orthorhombic ordered In0.375Ga0.375Al0.25P (space group Pmm2) by r²SCAN => lattice parameter a 3.973 angstrom, lattice parameter b 7.948 angstrom, lattice parameter c 11.29 angstrom
rutile GeO2 (space group P42/mnm), Rh substituting for Ge, 1 in 8 by r²SCAN+D3(BJ)-ATM => substitution energy 3.17 eV
tetragonal AlRu3Nb2 (110) (space group P4/mmm), 8.7-Å-thick slab by r²SCAN => vacuum work function 4.47 eV
orthorhombic strontium tin oxide (space group C222_1) by r²SCAN => calculated largest Eg near the Fermi energy 2.822 eV, calculated occupied-unoccupied gap 2.822 eV; vs experiment: SrSnO3 (Pnma): optical gap = 4.1 eV (roughly, an indirect gap, at an unstated temperature)
Al4B3P3As4 (space group R3m), neutral As vacancy (site 3 of 4), 56-atom cell by r²SCAN+D4 => total spin moment per cell 1 μ_B, highest spin magnetic moment among all atomic sites 0.376 μ_B
tetragonal BiPt12Mg3 (space group P4/mmm), Ni substituting for Pt (Ni_Pt) (site 3 of 5), 1 out of 24 by PET-OMat-S (machine-learned potential) => substitution energy 0.50 eV
trigonal Y2CaTe3 (space group P-3m1) by PBEsol => atomic volume 29.0 Å3/atom
tetragonal AgLa2Sr (110) (space group P4mm), 8.0-Å-thick slab by HSE06 => DOS near EF (about ±0.2 eV) 0.949 states/eV per atom
hexagonal Mg3Ca4H14 (space group P-62m), neutral Ca-on-Mg antisite (Ca_Mg), 63-atom simulation cell by PBEsol => average outward displacement of the defect's nearest neighbors 0.100 angstrom, greatest distance moved by any host atom 0.863 angstrom
rhombohedral CsClF6 (11-20) (space group R-3), 3.9-Å-thick slab by HSEsol => calculated minimum direct band gap 4.103 eV
orthorhombic Pd2B (space group Pnnm), Al substituting for B (Al_B), 1 out of 8 by PET-MAD-S 1.6 (machine-learned potential) => substitution energy -0.24 eV
cubic In4Ni4Ca3 (space group I-43m) by PBEsol => lowest ω_opt(Γ) (< 0 if imaginary) 52.04 cm-1
rhombohedral AgNa2SbBr6 (space group R3), neutral missing Br atom (v_Br) (site 2 of 2), 30-atom cell, chemical potentials of the pure elements by r²SCAN => defect formation energy 2.48 eV
tetragonal ordered Ba0.5Sr0.5RuO3 (space group I-42m), Nb substituting for Ru (Nb_Ru), 1 out of 6 by PBEsol => DOS near EF (about ±0.4 eV) 0.487 states/eV per atom, spin polarization near the Fermi level -13.70 %, total spin moment per cell 7.564 μ_B, highest spin magnetic moment among all atomic sites 0.929 μ_B
monoclinic Ga4In2Te3Se3 (space group Cm), nanosheet, 2 layers thick by r²SCAN+D3(BJ) => mean nearest-neighbour distance 2.551 angstrom, vertical distance between the top and bottom atoms 13.00 angstrom, mean layer spacing 7.530 angstrom
tetragonal InNb2 (space group I4/mmm), vanadium substituting for Nb, 1 out of 18 by r²SCAN+rVV10 => substitution energy 0.29 eV
In4Al2P3As3 (space group R3) by TPSS => calculated Eg 0.76 eV
K2LaO6At (space group Fm-3m) by PBEsol => electron effective mass 0.39 m_e
Ruddlesden–Popper Sr3Ti2O7 (space group I4/mmm), Mg substituting for Ti, 1 in 8 by r²SCAN+D3(BJ) => total spin moment per cell 2 μ_B, highest spin magnetic moment among all atomic sites 0.363 μ_B
hexagonal Nb3S4 (space group P6_3/m) by HSE06 => DOS near EF (about ±0.4 eV) 0.319 states/eV per atom
tetragonal Cu4NiPt5 (110) (space group P4/mmm), 5.8-Å-thick slab by r²SCAN => net magnetization 0.21 Bohr magnetons per atom
Mg4IrRh3 (space group R-3m), (10-10) surface, 3.8 Å film by HSE06 (remark: doubtful: it includes the strain energy of another functional's geometry) => specific surface energy 1.74 J/m2
cubic nickel digermanide (111) (space group Fm-3m), 13.1-Å-thick slab by GAM => DOS near EF (about ±0.2 eV) 0.433 states/eV per atom
tetragonal MnCrAs (space group P4/nmm), Ti substituting for Mn (Ti_Mn), 1 out of 8 by r²SCAN => DOS near EF (about ±0.4 eV) 0.648 states/eV per atom, spin polarization near the Fermi level -7.16 %, total spin moment per cell 1.903 μ_B, highest spin magnetic moment among all atomic sites 3.530 μ_B
orthorhombic W3SiO8 (space group Immm) by SOGGA => DOS near EF (about ±0.4 eV) 0.293 states/eV per atom
orthorhombic ordered Hf0.5Ti0.5Te2 (space group Imma) by r²SCAN+SOC => DOS near EF (about ±0.4 eV) 0.369 states/eV per atom
ZnIn2Se4 (space group P3m1), sheet, 1 layer by LDA (remark: doubtful) => vacuum work function 6.49 eV
monoclinic InB4Sb5 (space group Cm), neutral missing B atom (v_B) (site 2 of 2), 30-atom simulation cell by r²SCAN => DOS near EF (about ±0.4 eV) 0.199 states/eV per atom
IrRh6Zn (space group P4/mmm), neutral Rh vacancy (next to 8 Rh and 4 Zn), 32-atom cell by r²SCAN => DOS near EF (about ±0.4 eV) 1.046 states/eV per atom
InGa3Sb4 (space group P3m1) by r²SCAN => lattice parameter a 4.404 angstrom, lattice parameter c 14.55 angstrom
monoclinic Ga2PtY2 (010) (space group C2/m), 6.4-Å-thick slab by HSE06 (remark: doubtful: it includes the strain energy of another functional's geometry) => specific surface energy 1.55 J/m2
Mg3MoN3 (space group Cmcm), (001) surface, 11.1 Å film by PET-OMAD-S (machine-learned potential) => specific surface energy 0.89 J/m2